crystal, space group, case, experiment, method, volume [Å³ per atom]
wurtzite CuCl, P63mc, -1% uniaxial strain along [1-100], unstrained CuCl (P63mc): volume = 21.25 Å³/atom (diffraction), PET-OMat-S+D3(BJ) (machine-learned potential), 18.8
tetragonal NbCo2Ni intermetallic, P4/mmm, -, -, r2SCAN, 11.9
rock-salt rubidium bromide, Fm-3m, -1% uniaxial strain along [001], unstrained RbBr (Fm-3m): volume = 40.65 Å³/atom (diffraction), PET-OMAD-S (machine-learned potential), 39.8
orthorhombic IrCu2Al3 intermetallic, Cmmm, +1.2% biaxial strain in the (001) plane, -, PET-OMAD-S (machine-learned potential), 13.2
hexagonal zirconium vanadium nitride Zr2VN, P63/mmc, -, -, MACE-MPA-0 (machine-learned potential), 15.8
triclinic chromium dibromide (CrBr2), P-1, -1% biaxial strain in the (001) plane, -, PBE+D3(BJ), 25.3
orthorhombic In2GaPAs2, Immm, at 4 GPa, -, PET-OMat-S (machine-learned potential), 20.5
rhombohedral platinum bismuth antimonide PtBiSb, R3, -, -, PBE, 25.5
hexagonal SbVSe4, P-6m2, -2% biaxial strain in the (0001) plane, -, PBE+D3(BJ), 21.7
orthorhombic scandium indium gallium nitride Sc2InGaN4, Pmm2, +1% biaxial strain in the (001) plane, -, PBE, 11.7
tetragonal ordered Ge0.5Si0.5O2, P-421m, +1.5% uniaxial strain along [001], -, PET-MAD-S 1.6 (machine-learned potential), 8.6
tetragonal Au2ZnGeS4, I-42m, at 4.5 GPa, -, SevenNet-l3i5+D3(BJ) (machine-learned potential), 20.2
In2Al2PAs3, Cm, -2.4% uniaxial strain along [010], -, PET-OMAD-S (machine-learned potential), 24.4
trigonal ordered Sn0.25Si0.25Ge0.5, P3m1, -1.5% uniaxial strain along [1-100], -, MACE-MPA-0 (machine-learned potential), 25.1
zinc-blende ZnS, F-43m, -, volume = 19.78 Å³/atom (diffraction), r²SCAN+D4, 19.4
cubic TiMo intermetallic, Pm-3m, -, -, PBEsol, 15.3
tetragonal yttrium scandium nitride YSc4N5, I4/m, -, -, optB88-vdW, 12.2
trigonal ordered CdSe0.25Te0.75, P3m1, -, -, SevenNet-l3i5 (machine-learned potential), 34.8
cubic caesium antimonide, -, +2.4% biaxial strain in the (110) plane, -, PBEsol+D3(BJ), 44.0
rhombohedral ordered Mg0.5Zn0.5O, R-3m, -2% uniaxial strain along [0001], -, PBEsol, 9.4
hexagonal BTO, P63/mmc, -1% biaxial strain in the (0001) plane, "unstrained BaTiO3 (P63/mmc): volume = 13.21 Å³/atom (296 K, diffraction)", rigid-ion Morse (force field), 13.1
trigonal Pb2GeSe3, P3m1, -, -, PBE, 27.8
hexagonal Cs4SnPI3, P-6m2, -, -, PBE, 58.6
AgInAsCl, I212121, -, -, LDA, 25.7